Computed values

tetragonal Sr₂ZrTiO₆ (I4/m) | GGA-PBE | calculated direct gap Eg,dir: 2.795 eV
rock-salt ZrN (Fm-3m), (110) surface, 6.5 Å film | MACE-MPA-0 (machine-learned potential) | surface energy σ: 2.4 J/m2
trigonal NbVC (P3m1), (112̄0) surface plane, 6.1 Å thick film | DFT-LDA | surface energy σ: 3.7 J/m2
orthorhombic ZrPtSi (Pnma), (010) surface plane, 7.8 Å thick film | GGA-PBEsol (remark: doubtful: it includes the strain energy of another functional's geometry) | surface energy σ: 2.5 J/m2
rhombohedral MgZnO₂ (R3m), F-on-O substitution (next to 3 Mg and 1 Zn), +3% (0001) biaxial strain ({111} of the parent cubic lattice), 25% F-doped | BLYP+D3(BJ) | calculated largest eigenvalue gap in the neighborhood of the Fermi level: 0.786 eV | calculated E_gap (HOMO-LUMO): 0.000 eV [observed: MgZnO2 (alloy, P63mc): band gap = 4.5 eV (film)]
tetragonal MoGeSi (I4mm) | GGA-PBE | E_f: -0.3 eV atom⁻¹
NiO (Fm-3m), (001) surface, 8.4 Å film | vdW-DF-cx (remark: not the ground state; doubtful) | magnetic moment: 0.8 μB/atom
monoclinic InSe (C2/m), sheet, 4 layers | PBE+D3 | calculated energy band gap: 1.2 eV [observed: InSe (gamma, layered, R3m): optical gap = 1.9 eV (few layers, 2 layers, photoluminescence)]